aluminium; DFT (r2SCAN); density of states within about 0.2 eV of the Fermi energy: 0.356 states/eV per atom; GH: 44.82 GPa; Young's modulus E in the Hill approximation: 115.9 GPa; energy relative to the P63/mmc phase: -17.94 meV per atom; Poisson's ratio from the Hill-averaged bulk and shear moduli: 0.293; longitudinal sound velocity vl (polycrystalline): 7.363 km/s [expt.: shear modulus = 26.1 GPa (293 K), Young's modulus = 70 GPa (fcc), Poisson's ratio = 0.33 (cast), longitudinal speed of sound = 6.4 km/s (plate (bulk) velocity)]
Co (Fm-3m), +0.5% uniaxial strain along [111]; DFT (r2SCAN); density of states within about 0.2 eV of the Fermi energy: 0.649 states/eV per atom; average electron speed at the Fermi level: 5.533 10⁵ m/s; spin polarization ratio near the Fermi energy: -61.64 %; maximum spin magnetic moment on a single atom: 2.018 μB [expt.: Co (cubic close-packed (fcc), nanocrystalline, Fm-3m): ordered moment = 1.8 μB (film, 21.6 nm, for Co, 300 K, SQUID magnetometry)]
Ti2PtSe2Te4 (No. 156), -1.5% uniaxial strain along [11-20]; rev-vdW-DF2; density of states within about 0.2 eV of the Fermi energy: 0.500 states/eV per atom; energy relative to the unstrained structure: 1.035 meV per atom; uniaxial tensile stress (negative in compression): -0.919 GPa
GaNbS4 (No. 187); DFT-LDA; density of states within about 0.2 eV of the Fermi energy: 0.999 states/eV per atom
α-stannous oxide; DFT-LDA; density of states within about 0.2 eV of the Fermi energy: 0.050 states/eV per atom
alpha-Sn (Fd-3m); DFT-LDA; density of states within about 0.2 eV of the Fermi energy: 0.065 states/eV per atom
GeBiSbS4 (No. 160); TPSS; density of states within about 0.2 eV of the Fermi energy: 0.408 states/eV per atom
palladium diselenide (No. 194), at 3 GPa; DFT (PBE); density of states within about 0.2 eV of the Fermi energy: 0.572 states/eV per atom